Computed values

Crystal  Symmetry  System  experimental value  Functional  Volume [Å³ per atom]
TaSi3C4  Amm2  at p = 12 GPa  -  r²SCAN  10.8
orthorhombic copper germanium selenide  -  +1.5% uniaxial strain parallel to [010]  unstrained Cu2GeSe3 (Cc): volume = 21.48 Å³/atom (293 K, diffraction)  PBEsol  21.4
Cu6Ge  R-3m  at p = 6 GPa  -  r²SCAN  11.6
LaSnO2Br  Cm  -  -  r²SCAN  21.3
GaBN2  R3m  -  -  PET-OMAD-S (machine-learned potential)  8.6
NaUO4  R-3m  -  volume = 13.28 Å³/atom (diffraction)  r2SCAN+SOC  13.2
TiMo5  P-3m1  -  -  PBEsol  15.3
Sr4PbO5  I4/mmm  -  -  PBEsol  17.0
TiNi4  R-3m  -  -  PET-OMat-S (machine-learned potential)  11.8
Mg5ZnS4Te2  P3m1  -  -  MS0  25.5
LiAg2TaSe4  C2  -  -  PBEsol  25.3
Pb2Mg2SSe3  P3m1  -  -  r²SCAN  30.9
TiNi5Cu2  I4/mmm  (001)-plane biaxial strain: +1.6%  -  GAM  11.9
ordered Ba0.5Sr0.5BF5  Imm2  -  -  PBEsol  12.9
LiHfRhPb  F-43m  -  -  revTPSS  16.8
C16H12N8O2  P-1  -  -  r2SCAN+D3(BJ)-ATM  9.7